DFT results

When YPb3S4 (Pm-3m, No. 221) is calculated with LDA, the VRH shear modulus G is 22.95 GPa, the VRH Young's modulus is 62.14 GPa, the highest zone-center phonon frequency of the computed cell is 177.2 1/cm, the ΔH_mix relative to YS (Fm-3m) and PbS (Fm-3m) is 107.6 meV atom⁻¹, the Poisson's ratio (Hill) is 0.354 and the polycrystalline longitudinal sound velocity is 3.728 km/s.

As measured, unstrained AlSb (F-43m) has a volume of 28.86 Å³/atom (diffraction). We ran GGA-PBE on aluminum antimonide (AlSb) (F-43m, No. 216) (-3% biaxial strain parallel to (110)) and found that its V/N is 29.1 Å^3/atom.

We ran PBEsol+SOC on barium metal-I (remark: doubtful) and found that its mean Fermi velocity ⟨vF⟩ is 3.540 10⁵ m/s.

When Zr2RuN (P63/mmc) is calculated with AM05, the V/N is 14.7 Å^3/atom.

We ran GGA-PBEsol on table salt (NaCl) (Fm-3m, No. 225) (with the lattice vectors of NaBr) and found that its mean nearest-neighbour distance is 2.958 Å and its mean Cl-site bond distance (CN = 6) is 2.958 Å.

Experiment gives unstrained ZnO (P63mc) a volume of 11.90 Å³/atom (298 K, diffraction). When wurtzite zinc(II) oxide (P63mc, No. 186) (uniaxial [0001] strain of +1.5%) is calculated with MACE-MPA-0 (machine-learned potential), the V/N is 12.5 Å^3/atom.

When ScAl2N3 (I-4m2, No. 119) is calculated with r²SCAN, the electron effective mass is 0.48 m_0.

When rock-salt RbH (Fm-3m) is calculated with GGA-PBE, the Poisson's ratio (Hill) is 0.201, the polycrystalline longitudinal sound velocity is 2.972 km/s, the polycrystalline shear wave velocity is 1.818 km/s and the Debye temperature derived from elastic moduli is 197.6 K.